Calculated properties

C15 Au2Na, -0.75% strain applied along the [110] axis
functional: PBEsol
volume: 20.1 Å³/atom
experimental value: unstrained Au2Na (Fd-3m): volume 20.16 Å³/atom (diffraction)

ordered Al1.5Ga1.5N2As (P3m1)
functional: PET-MAD-S 1.6 (machine-learned potential)
volume: 14.1 Å³/atom

Zn8Se7Te (R3m)
functional: PET-OMat-S (machine-learned potential)
volume: 24.3 Å³/atom

Ni2Cu3Al3 (C2/m), biaxially strained by +1.5% in the (010) plane
functional: LDA
volume: 12.0 Å³/atom

InB5N6 (P3m1)
functional: PBE+D3(BJ)
volume: 10.7 Å³/atom

YBr3 (Pm-3m)
functional: PBEsol
volume: 41.8 Å³/atom

Th2SbN2 (I4/mmm), -3% biaxial strain in the (001) plane
functional: CHGNet 0.3.0 (machine-learned potential)
volume: 22.0 Å³/atom
experimental value: unstrained Th2SbN2 (I4/mmm): volume 22.25 Å³/atom (diffraction)

ordered InSb0.75As0.25 (P3m1)
functional: PBE
volume: 35.0 Å³/atom

Pd5AgSn2 (Amm2), at 5 GPa
functional: PBEsol
volume: 15.6 Å³/atom

ordered Ge0.5Si0.5O2 (Pc), biaxially strained by +1.5% in the (001) plane
functional: CHGNet 0.3.0 (machine-learned potential)
volume: 15.9 Å³/atom

ordered Hf0.5Zr0.5S2 (P-3m1)
functional: PBE+D3(BJ)
volume: 21.7 Å³/atom

body-centered cubic V, at a pressure of 1.5 GPa
functional: RPBE
volume: 13.8 Å³/atom
experimental value: V (Im-3m) at ambient pressure: volume 13.85 Å³/atom (diffraction)